Q: What does r2SCAN+rVV10 give for trigonal SnPtS₃Te (P3m1) (-1.6% uniaxial strain along [11-20])?
A: The volume is 22.9 Å³/atom.

Q: What does DFT (LDA) give for A15 elemental tantalum?
A: The volume is 17.6 Å³/atom.
Experimentally, Ta (P-421m) has a volume of 18.41 Å³/atom (diffraction).

Task: estimate the revTPSS result for tetragonal RbKCdO₂ (I4mm).
Answer: volume 23.6 Å³/atom

Task: estimate the DFT-r2SCAN result for tetragonal CdAt₂ (I-42d).
Answer: volume 46.4 Å³/atom

Task: estimate the DFT-r2SCAN result for tetragonal Ti₂Rh (I4/mmm) (-3% uniaxial strain along [001]).
Answer: volume 15.0 Å³/atom

Q: What does DFT-HSE06 give for orthorhombic Ga₂TeSe (Ima2) (+3% biaxial strain in the (001) plane)?
A: The volume is 26.9 Å³/atom.

Q: What does rVV10 give for triclinic C₁₄H₁₄N₄S₄ (P-1)?
A: The volume is 10.9 Å³/atom.

Q: What does DFT-r2SCAN give for AgSnSb (F-43m)?
A: The volume is 26.3 Å³/atom.

Q: What does DFT-r2SCAN give for tetragonal BeMn₃Te₄ (P-4m2)?
A: The volume is 29.2 Å³/atom.

Task: estimate the DFT-PBEsol result for VMoSi3C5 (P3m1).
Answer: volume 10.9 Å³/atom

Task: estimate the PET-OMat-S (machine-learned potential) result for tetragonal CrRu₅Si₄ (P4/mmm) (remark: not the ground state).
Answer: volume 12.7 Å³/atom

Q: What does rev-vdW-DF2 give for MoSe2 (P21/m) (-1.2% biaxial strain in the (001) plane)?
A: The volume is 21.1 Å³/atom.